{"formula": "Pd2Ta5", "sg": "I4/mmm", "xc": "EAM (force field)", "atomic volume [Å3/atom]": 17.5}
{"formula": "LiS2Y", "sg": "I41/amd", "case": "-0.8% biaxial strain in the (001) plane", "xc": "mBEEF", "atomic volume [Å3/atom]": 20.5}
{"formula": "BaSrZnP2", "sg": "Cmc21", "xc": "PBEsol", "atomic volume [Å3/atom]": 25.8}
{"formula": "GaIn4N5", "sg": "R3m", "xc": "PET-MAD-S 1.6 (machine-learned potential)", "atomic volume [Å3/atom]": 14.7}
{"formula": "AuBiCa2", "sg": "Fm-3m", "xc": "PET-OMAD-S (machine-learned potential)", "atomic volume [Å3/atom]": 26.1}
{"formula": "rhombohedral selenium", "sg": "R-3", "case": "at 2 GPa", "xc": "PET-MAD-S 1.6+D3(BJ) (machine-learned potential)", "atomic volume [Å3/atom]": 24.6, "expt.": "Se (R-3) at ambient pressure: volume = 27.51 Å³/atom (diffraction)"}
{"formula": "AlAuTi", "sg": "F-43m", "xc": "MACE-MPA-0 (machine-learned potential)", "atomic volume [Å3/atom]": 19.0}
{"formula": "Cl5Fr2OW", "sg": "I4mm", "case": "at 4 GPa", "xc": "PBEsol", "atomic volume [Å3/atom]": 24.8}
{"formula": "Co4Ga3In3Mn2", "sg": "I4/mmm", "xc": "r²SCAN", "remark": "doubtful", "atomic volume [Å3/atom]": 14.4}
{"formula": "CrMo3TiZr", "sg": "R3m", "xc": "r²SCAN", "atomic volume [Å3/atom]": 16.7}
{"formula": "Al3Pd2PtZr3", "sg": "P-62m", "xc": "r²SCAN", "atomic volume [Å3/atom]": 17.7}
{"formula": "Cl6Na2PbSn", "sg": "R3", "xc": "AM05", "atomic volume [Å3/atom]": 29.0}
{"formula": "RuTeTi", "sg": "F-43m", "xc": "r²SCAN", "atomic volume [Å3/atom]": 19.0}
{"formula": "HfS4Sn", "sg": "Cmmm", "xc": "r²SCAN", "atomic volume [Å3/atom]": 22.8}
{"formula": "Mo7Ti", "sg": "P4/mmm", "xc": "HISS", "atomic volume [Å3/atom]": 15.3}
{"formula": "Ba2TaSnO6", "sg": "P4/mmm", "xc": "PBEsol", "atomic volume [Å3/atom]": 14.4}
{"formula": "Pb2ZnSSe2", "sg": "Imm2", "xc": "r²SCAN+SOC", "atomic volume [Å3/atom]": 28.1}
{"formula": "NiSb2", "sg": "Pnnm", "xc": "PBEsol", "atomic volume [Å3/atom]": 20.6, "expt.": "volume = 19.00 Å³/atom (diffraction)"}
{"formula": "AlGaZn2", "sg": "C2/m", "case": "at 16 GPa", "xc": "HSE06", "atomic volume [Å3/atom]": 13.8}
{"formula": "Mg2GeSe4", "sg": "Fd-3m", "case": "at 1.5 GPa", "xc": "LDA", "atomic volume [Å3/atom]": 22.1}
{"formula": "KH2N", "sg": "Cm", "xc": "HISS+SOC", "atomic volume [Å3/atom]": 13.8, "expt.": "KH2N (P21/m): volume = 13.86 Å³/atom (diffraction)"}
{"formula": "A15 niobium-germanium", "sg": "Pm-3n", "case": "+1.5% uniaxial strain along [001]", "xc": "PET-OMat-S (machine-learned potential)", "atomic volume [Å3/atom]": 17.4, "expt.": "unstrained Nb3Ge (Pm-3n): volume = 17.25 Å³/atom (diffraction)"}
{"formula": "ScGa4AlP6", "sg": "P3m1", "xc": "PBEsol", "atomic volume [Å3/atom]": 21.0}
{"formula": "Be2SSe", "sg": "P-4m2", "case": "+1% biaxial strain in the (100) plane", "xc": "PBEsol", "atomic volume [Å3/atom]": 15.8}